First-principles data

Q: What does TM give for Sn-site Ga in hexagonal Ni3Sn (sublattice concentration 1/6) (remark: doubtful: it includes the strain energy of another functional's geometry)?
A: The substitutional energy is -0.1 eV.

Task: estimate the DFT (r2SCAN) result for a neutral Hf vacancy (site 1 of 2) in Hf3ZrRu4 (Pmmm) (32-atom cell).
Answer: mean outward relaxation of the nearest neighbours around the defect 0.065 Å and max. displacement of host atoms 0.137 Å

Task: estimate the optB86b-vdW result for B20 PtAl (P2_13).
Answer: theoretical bandgap 0.0 eV
Experiment gives it a band gap of 0 eV (cubic chiral B20 (FeSi type), metallic, no gap).

Q: What does r2SCAN+D3(BJ) give for TaWMo2Se8 (Imm2)?
A: The electronic DOS in a window of about ±0.4 eV centered on the Fermi energy is 0.249 states/eV per atom.

Q: What does DFT (r2SCAN) give for Si substituting for Ga (next to 1 P and 3 Sb) in InGa4P2Sb3 (Cm) (1 in 12)?
A: The electronic DOS in a window of about ±0.4 eV centered on the Fermi energy is 0.179 states/eV per atom.

Task: estimate the HSE12 result for the (110) surface of Nb4Mo (I4/m) (10.3 Å film).
Answer: work function φ 3.7 eV

Q: What does DFT (r2SCAN) give for a (100)-oriented surface of ordered Zr0.5Ti0.5Sb (P2_1) (slab thickness = 11.0 Å)?
A: The work function φ is 4.1 eV.

Q: What does r2SCAN+SOC give for SrCa2Mg2Ga2 (R-3m) (remark: doubtful: it includes the strain energy of another functional's geometry)?
A: The heat of formation is -0.3 eV per atom.

Task: estimate the hybrid DFT (HSE06) result for CsNaCdO2 (C2/c).
Answer: theoretical bandgap 2.7 eV

Task: estimate the DFT (PBEsol) result for the (100) surface of Ta5Co (C2/m) (9.6 Å film).
Answer: net magnetization 0.1 μB per atom

Q: What does rMS-RPBEl give for BaAuIn3 (Fmm2)?
A: The theoretical bandgap is 0.0 eV.

Task: estimate the BEEF-vdW result for Cs6KNaS4 (I-42m).
Answer: directional harmonic mean hole mass ⟨1/m_h*⟩⁻¹ 2.494 m0 and Γ-point frequency of the computational cell's topmost phonon branch 167.5 1/cm

Task: estimate the PET-OMat-S (machine-learned potential) result for a (100)-oriented surface of CuInS2 (copper indium disulfide) (Pnma) (slab thickness = 12.8 Å).
Answer: surface energy 0.2 J m-2

Task: estimate the DFT (PBEsol) result for a (001)-oriented surface of clinopyroxene NaFeGe2O6 (slab thickness = 10.5 Å) (remark: not the ground state).
Answer: work function φ 6.3 eV

Q: What does TM give for In-site Na in InAs (indium monoarsenide) (sublattice concentration 1/16)?
A: The substitutional energy is 1.7 eV.

Q: What does DFT (r2SCAN) give for a (11-20)-oriented surface of SrIr2CuGa4 (R-3m) (slab thickness = 6.3 Å)?
A: The surface energy is 1.1 J m-2.